First-principles data

Task: estimate the DFT (r2SCAN) result for monoclinic ordered Hf₀.₈Ti₀.₂O₂ (C2/m, no. 12).
Answer: calculated energy gap 2.2 eV

Q: What does DFT (PBEsol) give for orthorhombic ordered Hf₀.₇₅Zr₀.₂₅O₂ (Pmm2, no. 25) (-1.5% (010) biaxial strain)?
A: The mean in-plane stress σ∥ (positive = tensile) is -4.890 GPa.

Q: What does MACE-MPA-0 (machine-learned potential) give for hexagonal ordered CuTe₀.₅Se₀.₅ (P-6m2, no. 187)?
A: The lowest zone-centre optic mode frequency (negative when imaginary) is -76.19 cm^-1.

Q: What does MACE-MPA-0+D3(BJ) (machine-learned potential) give for orthorhombic Sb₂GeO₅ (Cmc2₁, no. 36)?
A: The volume per atom is 14 Å³ per atom.

Task: estimate the LAK result for pyrite-type PtSb₂ (remark: doubtful: it includes the strain energy of another functional's geometry).
Answer: E_f -0.5 eV per atom
In experiments on PtSb2 (Pa-3), the formation enthalpy is -161 kJ/mol (at 298 K, by direct synthesis calorimetry).

Q: What does CHGNet 0.3.0+D3(BJ) (machine-learned potential) give for Ga6AlInP8 (Pm)?
A: The volume per atom is 21 Å³ per atom.

Q: What does WC give for cubic MgO (Fm-3m, no. 225)?
A: The volume per atom is 9 Å³ per atom.
When MgO (Fm-3m) is measured, the volume is 9.31 Å³/atom (296 K, diffraction).

Q: What does DFT (LDA) give for Ge5Si3 (P3m1)?
A: The calculated energy gap is 0.3 eV.

Q: What does DFT (PBEsol) give for hexagonal ScRuGe (P-62m, no. 189)?
A: The volume per atom is 16 Å³ per atom.

Q: What does PBE+D3(BJ) give for trigonal VHf₃S₄Se₄ (P-3m1, no. 164)?
A: The near-Fermi-level density of states (DOS, window half-width ≈ 0.4 eV) is 0.266 states/eV per atom, the spin polarization near EF is 55.63 % and the maximum site-projected spin moment is 1.193 Bohr magnetons.

Q: What does DFT (PBEsol) give for tetragonal GaGeSbTe₄ (I-4m2, no. 119)?
A: The a-axis length is 5.897 Å, the length of lattice vector c is 11.46 Å, the calculated density is 6.456 g/cm³ and the mean NN distance is 2.890 Å.

Task: estimate the MACE-MPA-0 (machine-learned potential) result for orthorhombic HfWSi₄ (Cmmm, no. 65).
Answer: bulk modulus K 173 GPa

Task: estimate the GW (G0W0 from PBE) result for wurtzite MgTe.
Answer: calculated lowest direct band-gap energy E_dir 3.674 eV
Measurements on MgTe (P63mc) find a band gap of 3.49 eV (β, wurtzite, direct).

Task: estimate the DFT (r2SCAN) result for rhombohedral Ag₃Co₃Sn₂ (R-3m, no. 166).
Answer: near-Fermi-level density of states (DOS, window half-width ≈ 0.2 eV) 0.620 states/eV per atom, spin polarization near EF -50.64 % and maximum site-projected spin moment 1.916 Bohr magnetons

Task: estimate the GFN1-xTB (tight binding) result for hcp Cu (+1.6% (0001) biaxial strain).
Answer: lowest zone-centre optic mode frequency (negative when imaginary) 70.04 cm^-1

Q: What does DFT (r2SCAN) give for CsNiBF6 (Imma)?
A: The net magnetic moment μ is 0.0 μB per atom.

Task: estimate the DFT (PBE) result for triclinic YInAl₆O₁₂ (P1, no. 1).
Answer: volume per atom 11 Å³ per atom

Q: What does DFT (LDA) give for monoclinic Rb₂Cr₂O₇ (C2/c, no. 15)?
A: The volume per atom is 16 Å³ per atom.
Measurements on Rb2Cr2O7 (C2/c) find a volume of 17.69 Å³/atom (diffraction).

Task: estimate the SevenNet-0 (machine-learned potential) result for rhombohedral NaInO₂ (R-3m, no. 166).
Answer: lowest zone-centre optic mode frequency (negative when imaginary) -103.9 cm^-1

Task: estimate the DFT (PBEsol) result for B2 IrAl (Pm-3m, no. 221).
Answer: E_f -0.9 eV per atom
Experimentally, it has a formation enthalpy of -185 kJ/mol (give or take 0.018, by direct synthesis calorimetry).

Q: What does GW (G0W0 from LDA) give for orthorhombic InI (Cmcm, no. 63)?
A: The calculated lowest direct band-gap energy E_dir is 2.065 eV.

Q: What does GFN1-xTB (tight binding) give for B6N5P (Cm) (+2% biaxial strain in the (010) plane, other dimensions held) (remark: doubtful)?
A: The hole effective mass (harmonic mean over directions) is 0.587 m₀.

Q: What does optB88-vdW give for ScInO3 (Cm)?
A: The electron band mass is 0.34 m₀.

Q: What does vdW-DF-C09 give for orthorhombic CuBiO₂ (Immm, no. 71) (-2.25% (010) biaxial strain)?
A: The electron band mass is 0.33 m₀.